DFT results

With r2SCAN+U, we obtain for FeNF₃ (space group #166) a formation energy per atom of -2.09 eV/atom.
With DFT-r2SCAN, we obtain for TiNi3-type ThPd₃ a formation energy per atom of -0.95 eV/atom. In experiments on it, the formation enthalpy is -344.4 kJ/mol (high-temperature direct synthesis calorimetry).
With DFT-PBE, we obtain for Nb₂Co₄GaSn (space group #166) a formation energy per atom of -0.22 eV/atom.
Calculations on Li₄Ag₂F₁₁ (space group #2) with DFT-r2SCAN yield a formation energy per atom of -2.01 eV/atom.
With r2SCAN+rVV10, we obtain for K₂LiCoCl₆ (space group #225) a formation energy per atom of -1.71 eV/atom.
Calculations on BiNiO(BO₃) (space group #62) with r2SCAN+U yield a formation energy per atom of -1.80 eV/atom.
With DFT-r2SCAN, we obtain for TiCrSi (space group #189) a formation energy per atom of -0.55 eV/atom.
With r2SCAN+rVV10, we obtain for Cs3PdBi (space group Cmcm) a formation energy per atom of -0.31 eV/atom.